orthorhombic Sr3AlSb3 (Pnma, no. 62) / r2SCAN+rVV10 / mean atomic volume 33.3 Å^3/atom
monoclinic Fe2SiO4F (C2/c, no. 15) / PBE+U / mean atomic volume 12.2 Å^3/atom
NaLiCdSe2 (P3m1) / r2SCANh / mean atomic volume 23.2 Å^3/atom
Zr3Al (Pm-3n) / PBE / mean atomic volume 21.3 Å^3/atom; vs measured: Zr3Al (Pm-3m): volume 21.18 Å³/atom (diffraction)
trigonal CsBaNb2S6 (P-3m1, no. 164) / PBEsol / mean atomic volume 24.0 Å^3/atom
tetragonal SrCrCl4 (I4/mcm, no. 140) / r2SCAN+U+rVV10 / mean atomic volume 25.4 Å^3/atom
triclinic FeS2O6F2 (P1, no. 1) / r2SCAN+U / mean atomic volume 12.6 Å^3/atom
tetragonal YPt2Si2 (P4/nmm, no. 129) / r2SCAN / mean atomic volume 17.1 Å^3/atom
cubic AlPS (P213, no. 198) / PBE / mean atomic volume 17.3 Å^3/atom
orthorhombic Y2Ta7Os3B8 (Pmmm, no. 47), spin polarisation off / PBE / mean atomic volume 12.8 Å^3/atom
Ca4Zr3Nb2F30 (C2/m) / PBE0 / mean atomic volume 19.8 Å^3/atom
monoclinic Cs2CrO3 (C2/c, no. 15) / r2SCAN+U / mean atomic volume 19.5 Å^3/atom
VP2O7 (Fdd2) / r2SCAN+U / mean atomic volume 12.8 Å^3/atom; vs measured: VP2O7 (P21): volume 12.38 Å³/atom (diffraction)
Lu5Tl3 (P63/mcm) / r2SCAN / mean atomic volume 26.8 Å^3/atom
cubic GdMgAl4 (F-43m, no. 216) / r2SCAN / mean atomic volume 19.6 Å^3/atom
tetragonal K2MnPdCl6 (I4/m, no. 87) / r2SCAN+U / mean atomic volume 25.4 Å^3/atom
tetragonal PtPb2 (I4/mmm, no. 139) / PBE / mean atomic volume 26.0 Å^3/atom
α-GeTe (R3m) / r2SCAN+D4 / mean atomic volume 28.0 Å^3/atom; vs measured: GeTe (Fm-3m): volume 27.16 Å³/atom (diffraction)
UAsS (P4/nmm) / PBE / mean atomic volume 20.2 Å^3/atom; vs measured: volume 20.41 Å³/atom (diffraction)
monoclinic LuCo2InO6 (P21/m, no. 11), spin polarisation off / r2SCAN / mean atomic volume 9.8 Å^3/atom
monoclinic PaOF3 (C2, no. 5) / r2SCAN+rVV10 / mean atomic volume 13.2 Å^3/atom
YSc3Ge2 (P4/nmm) / r2SCAN / mean atomic volume 22.0 Å^3/atom
monoclinic RbCrBr3 (P21/c, no. 14) / r2SCAN+rVV10 / mean atomic volume 29.7 Å^3/atom
LaGa2Si2 (R-3m) / r2SCAN / mean atomic volume 22.2 Å^3/atom